DFT results

[GGA-PBEsol] ordered Si0.5Ge0.5C3 [P-4m2], 1:1 superlattice: mh* (harmonic average over directions) = 0.422 m₀
[WC] Cu: DOS within ~0.4 eV of EF = 0.298 states/eV per atom, orientationally averaged unscreened plasma frequency = 9.083 eV, product of resistivity and electron mean free path, averaged over directions = 6.529 10⁻¹⁶ Ω m² [experiment: plasma energy 8.8 eV (Drude fit to optical data)]
[GGA-PBEsol] ordered Sc0.5Al0.5BN2 [P3m1], 1:1 superlattice: mh* (harmonic average over directions) = 0.787 m₀
[GGA-PBEsol] Hg2MgZnS4 [P3m1], 1 + 1 superlattice: ΔHf = -0.6 eV/atom
[r2SCAN meta-GGA] NaCl-type AgCl (remark: doubtful: it includes the strain energy of another functional's geometry): ΔHf = -0.6 eV/atom [experiment: formation enthalpy -127 kJ/mol (298.15 K)]
[DFT-LDA] B2PSb [R3m]: calculated E_gap = 0.3 eV
[SCAN] Sc2GaN3 [I4/mmm]: calculated E_gap = 0.9 eV
[RPBE] ordered CsVI1.5Br1.5 [P-6m2], 1:1 superlattice: electron effective mass m* = 2.08 m₀
[revPBE] ordered Sc0.5In0.5N [P3m1], 1:1 superlattice: electron effective mass m* = 0.22 m₀
[PBE+D3(BJ)] TiSe2, two-dimensional crystal, 2L, parallel, top-layer Se over bottom-layer Ti: work function = 5.3 eV
[GGA-PBEsol] MnFe3Ni3Co [Amm2], 1:1 superlattice: ΔHf = 0.1 eV/atom
[GGA-PBE] ordered Zr0.5Ti0.5N [P4/nmm], 4:4 superlattice: calculated E_gap = 0.0 eV